First-principles data

Experiment gives InP (F-43m) a highest zone-centre phonon of 302 cm⁻¹ (zinc blende, confocal micro-Raman). DFT (PBEsol) gives cubic InP in F$\bar{4}$3m (remark: without LO-TO splitting) a maximum zone-center phonon frequency (no LO-TO splitting) of 296 1/cm.
MACE-MPA-0 (machine-learned potential) predicts that Tl3Cl2I in P-6m2 has a V/N of 38.4 Å3/atom.
DFT (PBEsol) predicts that WSnNa$_6$O$_8$ in P2 (+2.4% biaxial strain in the (001) plane) has a V/N of 12.8 Å3/atom.
GFN1-xTB (tight binding) gives rock-salt TiN in Fm-3m (-1.5% biaxial strain in the (110) plane) an energy relative to the unstrained structure of 4.606 meV atom⁻¹ and a mean biaxial stress (tension positive) of -5.939 GPa.
PBE+D3(BJ) gives VInN$_2$Cl$_2$ in Cm (remark: doubtful) a harmonic mean of the directional hole effective masses of 2.515 m_0.
Experiment gives SiC (3C, F-43m) a smallest direct gap of 6.0 eV (298 K). DFT (PBE) predicts that 21R-SiC has a calculated direct band gap of 2.951 eV.
PBE+D3 gives Sn$_2$Ge$_3$SiN$_8$ in C2 (remark: doubtful) a harmonic mean of the directional hole effective masses of 1.716 m_0.
DFT (PBEsol) predicts that Al$_3$As$_2$Sb in P3m1 (remark: doubtful) has a conduction-band effective mass of 0.10 m_0.
rev-vdW-DF2 predicts that HfWTe$_4$ in P3m1 (at 6 GPa) has a DOS within ~0.2 eV of E$_F$ of 0.371 states/eV per atom.
DFT (PBE) predicts that YSc4BN6 in P4mm (remark: doubtful: it includes the strain energy of another functional's geometry) has a ΔE$_f$ of -1.23 eV/atom.
DFT (PBE) gives Ta$_2$LuLaO$_8$ in C2 (+2% biaxial strain in the (001) plane) a harmonic mean of the directional hole effective masses of 1.855 m_0, an energy relative to the unstrained structure of 5.181 meV atom⁻¹ and a mean biaxial stress (tension positive) of 3.138 GPa.
r2SCAN meta-GGA gives a sheet of ReMoS4 (-0.8% uniaxial strain in its plane, at right angles to a shortest lattice vector) a calculated energy band gap of 0.00 eV.
DFT (PBEsol) gives RuZnP$_2$ in R3m (+1.6% biaxial strain in the (0001) plane) a V/N of 18.7 Å3/atom.
DFT (PBEsol) gives VZrGe$_4$ in F222 a ΔE$_f$ of -0.39 eV/atom.
DFT (PBE) predicts that KLaTi2O6 in Pmm2 (on the lattice of KLaZr2O6) has an average distance from each atom to its closest neighbor of 2.084 Å and a mean bond length between the Ti site and its 6 nearest neighbours of 2.110 Å.
HSE06@PBE predicts that AlAuS$_3$ in Cc has a calculated direct band gap of 1.319 eV.
DFT (PBE) predicts that Ir$_3$CoSi$_4$ in Pm (on the lattice of CoNi3Si4) has a DOS at the Fermi level of 0.453 states/eV per atom.
MACE-MPA-0 (machine-learned potential) gives HgCd$_6$PbSe$_8$ in Pm (+1% biaxial strain in the (001) plane) a V/N of 32.0 Å3/atom.
MS2 predicts that ScAs in F-43m (remark: without LO-TO splitting) has a maximum zone-center phonon frequency (no LO-TO splitting) of 262 1/cm.
optB88-vdW gives MoOS in P4/nmm a V/N of 14.1 Å3/atom.
MACE-MPA-0 (machine-learned potential) gives Ni$_2$WTi in P4/mmm a V/N of 13.3 Å3/atom.
DFT-LDA gives Zn$_3$CdS$_4$ in P3m1 a V/N of 19.8 Å3/atom.
r2SCAN meta-GGA predicts that MgZrTiO5 in Amm2 (+3% shear strain between [100] and [010]) has a calculated direct band gap of 3.608 eV.
DFT (PBEsol) gives Si5Ge3 in P-43m (-1% biaxial strain in the (110) plane) a V/N of 20.6 Å3/atom.
DFT (PBEsol) gives TaNbCo4 in P-6m2 (+2.4% biaxial strain in the (0001) plane) a DOS within ~0.4 eV of E$_F$ of 1.390 states/eV per atom, a spin polarization near the Fermi level of -11.20 %, an energy relative to the unstrained structure of 16.71 meV atom⁻¹ and a mean biaxial stress (tension positive) of 9.823 GPa.
DFT (PBE) predicts that Mo$_3$TiN$_2$ in Imm2 (+2% biaxial strain in the (001) plane) has a unit-cell parameter a of 4.330 Å, a cell length b of 4.348 Å, a length of lattice vector c of 7.859 Å, a density ρ of 8.164 g/cc, an average distance from each atom to its closest neighbor of 2.069 Å and a shortest Mo–neighbor distance in the first coordination shell of 2.071 Å.
DFT (PBE) predicts that In2GaAlO6 in #187 (-1.6% [0001] uniaxial strain) has a lowest optical-branch frequency at the BZ center (negative for an imaginary mode) of 86.97 1/cm, an average electronic part of the relative permittivity of 4.263 and an orientationally averaged refractive index in the long-wavelength limit of 2.065.
Experiment gives InN (P63mc) a band gap of 0.69 eV. PBE+SOC gives rock-salt InN in Fm$\bar{3}$m (remark: doubtful: so small a gap may close between the k-points) a calculated energy band gap of 0.02 eV.
MACE-MPA-0 (machine-learned potential) gives Ga3GdO6 in Cm a V/N of 12.6 Å3/atom.
DFT (PBEsol) gives Mg2SO in P4/mmm (+1% biaxial strain in the (001) plane, other dimensions held) (remark: without LO-TO splitting) a maximum zone-center phonon frequency (no LO-TO splitting) of 483 1/cm.
DFT (PBE) gives Co$_3$Pd in Pmmm a DOS within ~0.2 eV of E$_F$ of 0.997 states/eV per atom, a mean Fermi speed of 2.996 10⁵ m/s, a spin polarization near the Fermi level of -72.21 % and a maximum site-projected spin moment of 1.816 Bohr magnetons.
DFT (PBE) gives α-GeTe in R3m (at 2 GPa) a dilatation ΔV/V of -5.088 %.